| formula | symmetry | case | functional | remark | heat of formation [eV atom⁻¹] | observed |
|---|---|---|---|---|---|---|
| BAl3PSb3 | R3m | - | r2SCAN | - | 0.14 | - |
| In3TeSeS2 | P-1 | P-1 ordering, 80% unlike pairs | PET-MAD-S 1.6 (machine-learned potential) | - | -0.60 | - |
| Nb3MoC2N2 | P3m1 | - | WC | - | -0.80 | - |
| Pb3S2Te | C2/c | - | PET-OMat-S (machine-learned potential) | - | -0.47 | - |
| Sn3GePb10 | R3m | - | LDA | - | 0.26 | - |
| Sc4Fe3Pd | Cmmm | - | r2SCAN | - | -0.20 | - |
| Co2RuPd | P2_1/m | - | HSE06 | doubtful: it includes the strain energy of another functional's geometry | 0.01 | - |
| Ca2NiLi3Ga4 | P-4m2 | - | r²SCAN+rVV10 | - | -0.29 | - |
| Hf2ZrVN4 | Pmmm | - | HSE06 | - | -1.71 | - |
| VWCN | P3m1 | - | r2SCAN | - | -0.45 | - |
| Y3TiN | Pm-3m | - | LDA | doubtful: it includes the strain energy of another functional's geometry | -0.59 | - |
| TaCo6Al5 | Cmmm | - | vdW-DF2 | doubtful: it includes the strain energy of another functional's geometry | -0.52 | - |
| CaSc2SiO6 | Cc | - | r2SCAN | - | -3.47 | - |
| Ge3Sn4C5 | P3m1 | - | HSE06 | doubtful: it includes the strain energy of another functional's geometry | 0.91 | - |
| LuGeSi | Cmcm | - | MACE-MPA-0 (machine-learned potential) | - | -0.57 | - |
| VMo2Si2C5 | P3m1 | - | SevenNet-l3i5 (machine-learned potential) | - | 0.19 | - |
| Ti2Co8Zn3InGa2 | I4/mmm | - | r2SCAN | - | -0.14 | - |
| Mo3Se2Te4 | P-6m2 | - | HSE06 | doubtful: it includes the strain energy of another functional's geometry | -0.43 | - |
| CaCu3SiGe3O12 | R-3 | - | r2SCAN | - | -1.79 | - |
| Y4SiSe3 | I4/mmm | - | PET-OMat-S (machine-learned potential) | - | -1.62 | - |
| W2Ru7Co | P3m1 | - | OFR2 | doubtful: it includes the strain energy of another functional's geometry | 0.09 | - |
| FeNiAl2 | P4/mmm | - | r²SCAN+rVV10 | - | -0.43 | AlFe0.5Ni0.5 (alloy, Pm-3m): formation enthalpy -89 kJ/mol (high-temperature direct synthesis calorimetry) |
| In2Ga2STe5 | Cm | - | PBEsol | - | -0.29 | - |
| TiCu2Al | P4/mmm | - | LDA | doubtful: it includes the strain energy of another functional's geometry | -0.20 | - |
| Mg2Y3Al | P-3m1 | - | LDA | - | -0.24 | - |
| LuZrSi2 | Amm2 | - | HSE06 | - | -0.91 | - |
| CoNiAs | Pnma | - | HSE06 | doubtful: it includes the strain energy of another functional's geometry | -0.13 | - |
| AgCNTe | Pnnm | - | PBEsol | - | 0.43 | - |
| ZrSnSe4 | P2/m | - | optPBE-vdW | doubtful: it includes the strain energy of another functional's geometry | -0.80 | - |
| Zr3VC3N | R3m | - | PET-MAD-S 1.6 (machine-learned potential) | - | -1.16 | - |
| Ti4MoRh3 | P4/mmm | - | PBEsol | - | -0.64 | - |
| CuSn2Zn3O6 | P4mm | - | r²SCAN+rVV10 | - | -1.21 | - |